Calculated properties

1. ordered Ge0.5Si2.5N4 (I-4), ε_biax = +1.6% in the (001) plane: PBEsol atomic volume 10.0 A^3/atom
2. ordered In0.25Ga0.75S (P3m1): PET-OMat-S+D3(BJ) (machine-learned potential) C44 11.17 GPa, Poisson's ratio (Hill) 0.240
3. Ca2Bi2O5 (P21/c): MACE-MPA-0 (machine-learned potential) atomic volume 17.1 A^3/atom
4. Ag2 Cu5 Mn3 (P4/mmm), ε_biax = +0.8% in the (001) plane: PBEsol atomic volume 13.2 A^3/atom
5. orthorhombic germanium monoselenide: GW (G₀W₀@PBEsol) calculated minimum direct band gap 1.177 eV; vs experiment: smallest direct gap 1.15 eV (single crystal, room-temperature absorption)
6. gadolinium oxybromide (P4/nmm), ε_biax = -3% in the (001) plane: SevenNet-l3i5+D3(BJ) (machine-learned potential) E(ε) − E(0) 13.52 meV atom⁻¹, ⟨σ_∥⟩ (tension positive) -3.770 GPa
7. Co2 Ge6 In1 (P4/mbm): PBE largest on-site spin moment 0.010 Bohr magnetons
8. ordered Na0.75Rb0.25F (Cmmm): PBE electron effective mass 0.54 m_0